When Sr8Sb10O27 [R-3] is calculated with r²SCAN, the formation energy per atom is -1.96 eV/atom.
When CaVO2 [C2/m] is calculated with r2SCAN+U, the formation energy per atom is -2.69 eV/atom.
When SnF4 [I4/mmm] is calculated with optB86b-vdW, the formation energy per atom is -2.47 eV/atom. Experimentally, SnF4 (I4/mmm) has a formation enthalpy of -1188 kJ/mol (298.15 K).
When SrMg3SiN4 [Cm] is calculated with HSE, the formation energy per atom is -0.93 eV/atom.
When La4In4O11 [P1] is calculated with r²SCAN, the formation energy per atom is -2.69 eV/atom.
When Ca3Cu2(AsO4)4 [P1] is calculated with r2SCAN+U, the formation energy per atom is -1.80 eV/atom.
We ran r2SCAN+rVV10 on CsBeSbSe3 [Cmc21] and found that its formation energy per atom is -0.82 eV/atom.
When ε-Ag3Sn [Pmmn] is calculated with r²SCAN, the formation energy per atom is 0.02 eV/atom. In experiments on it, the formation enthalpy is -16.8 kJ/mol, or -0.0435 eV/atom (298 K).
We ran r²SCAN on MgB9N [R-3m] and found that its formation energy per atom is -0.43 eV/atom.
We ran r²SCAN on ThCu2Sn2 [P4/nmm] and found that its formation energy per atom is -0.37 eV/atom.
We ran r2SCAN+rVV10 on Cu2InAlSe2S2 [P1] and found that its formation energy per atom is -0.72 eV/atom.
We ran r2SCANh on YAgTe2 [P-421m] and found that its formation energy per atom is -1.16 eV/atom.
When Tc6Ru2H [Fm-3m] is calculated with r²SCAN, the formation energy per atom is 0.03 eV/atom.
We ran r²SCAN on FeSi-type TcSi and found that its formation energy per atom is -0.52 eV/atom.
We ran rev-vdW-DF2 on Nb2Te [P4/nmm] and found that its formation energy per atom is -0.27 eV/atom.
When Mg5CuAu6 [Immm] is calculated with r²SCAN, the formation energy per atom is -0.52 eV/atom.
When Sc2W2C3 [C2/m] is calculated with r²SCAN, the formation energy per atom is -0.50 eV/atom.
When AgInW2O8 [P2/c] is calculated with HSE, the formation energy per atom is -1.79 eV/atom.
We ran r²SCAN on X2-Sc2SiO5 [C2/c] and found that its formation energy per atom is -3.56 eV/atom.
When ErAgO2 [R-3m] is calculated with HSE, the formation energy per atom is -2.40 eV/atom.
When PbSnTeO6 [P-31c] is calculated with r²SCAN, the formation energy per atom is -1.43 eV/atom.
We ran r²SCAN on Al8Se [I4/mmm] and found that its formation energy per atom is 0.14 eV/atom.
When BaPuO3 [Pnma] is calculated with r²SCAN, the formation energy per atom is -3.34 eV/atom. In the lab, it shows a formation enthalpy of -1661 kJ/mol (a second-law value, by Knudsen-cell mass spectrometry).
When SmCo9Si4 [I4/mcm] is calculated with r²SCAN, the formation energy per atom is -0.40 eV/atom.
We ran r2SCAN+rVV10 on Sr(SH)I [P63mc] and found that its formation energy per atom is -1.42 eV/atom.
When NaHg2In2 [I4/mmm] is calculated with r²SCAN, the formation energy per atom is -0.13 eV/atom.
We ran r2SCAN+rVV10 on Pb2Bi2Se5 [P-3m1] and found that its formation energy per atom is -0.54 eV/atom.
When Li2AgPS4 [Pmn21] is calculated with r²SCAN, the formation energy per atom is -0.82 eV/atom.
When Co2FeSi [Fm-3m] is calculated with r²SCAN, the formation energy per atom is -0.42 eV/atom. In the lab, Co2FeSi (Fm-3m) shows a formation enthalpy of -154 kJ/mol, or -0.398 eV/atom (powder, 298 K, high-temperature direct synthesis calorimetry).
When Mg5Tl2 [Ibam] is calculated with r²SCAN, the formation energy per atom is -0.06 eV/atom.
We ran r2SCAN+U on Ni2Ge3O8 [R-3m] and found that its formation energy per atom is -1.64 eV/atom.
When KNO2 [Cm] is calculated with rev-vdW-DF2, the formation energy per atom is -1.03 eV/atom. When it is measured, the formation enthalpy is -370.2 kJ/mol, or -0.9592 eV/atom (monoclinic, 298 K).